Calculated properties

At the PET-OMat-S (machine-learned potential) level, InAs (P63/mmc) shows a volume per atom of 24.1 A^3/atom. Measurements on InAs (F-43m) find a volume of 27.79 Å³/atom (diffraction). According to MACE-MPA-0 (machine-learned potential), Ag3In3Sb2 (Pmm2) (remark: without LO-TO splitting) has a highest phonon wavenumber at q = 0 (without LO–TO splitting) of 147 cm-1. At the PBE level, Al₂ScInO₆ (P2₁/c, No. 14) ((001)-plane biaxial strain: +1%, cell clamped out of plane) (remark: without LO-TO splitting) shows a highest phonon wavenumber at q = 0 (without LO–TO splitting) of 758 cm-1. At the PBE level, TlFe₂Sb₂ (I4cm, No. 108) shows a heat of formation of 0.27 eV per atom. At the PBEsol level, iron distannide (Fmmm, No. 69) (uniaxially strained by +1% along [001]) shows a mean density of states in a window of roughly ±0.4 eV centred on E_F of 0.536 states/eV per atom, a maximum spin magnetic moment on a single atom of 1.684 Bohr magnetons, an E_strain of 1.047 meV atom⁻¹ and an applied uniaxial stress (σ > 0 for tension) of 1.835 GPa. Experiment gives unstrained FeSn2 (C16 (CuAl2 type), I4/mcm) an ordered moment of 1.64 μB (for Fe, 5 K). According to PBE, α-calcium pentafluoroaluminate (under +3% shear between [001] and [010]) (remark: doubtful) has a hole effective mass m_h* harmonically averaged over directions of 5.091 mₑ. According to GLLB-SC, cubic cesium tin bromide (Pm-3m, No. 221) has a hole effective mass m_h* harmonically averaged over directions of 0.074 mₑ. At the HSE06 level, MgSiO3 (Pmn21) (at 2 GPa) shows a calculated minimum direct band gap of 5.283 eV. Measurements on MgSiO3 (enstatite, Pbca) at ambient pressure find a band gap of 8.8 eV (300 K, normal-incidence specular reflectance). At the LDA level, VSbO₅ (Amm2, No. 38) shows a lowest zone-center optical phonon frequency (negative if imaginary) of -516.1 cm-1. According to optB88-vdW, AlGaP₂ (P3m1, No. 156) (uniaxially strained by +1.5% along [11-20]) has an effective mass of electrons of 0.41 mₑ. At the PBEsol level, W₂Ta₂C₃N (Fmm2, No. 42) shows a mean density of states in a window of roughly ±0.2 eV centred on E_F of 0.385 states/eV per atom. According to LDA (VWN), Zr₂HfCN₂ (I4mm, No. 107) (+2.4% biaxial strain parallel to (001)) has a mean density of states in a window of roughly ±0.2 eV centred on E_F of 0.289 states/eV per atom.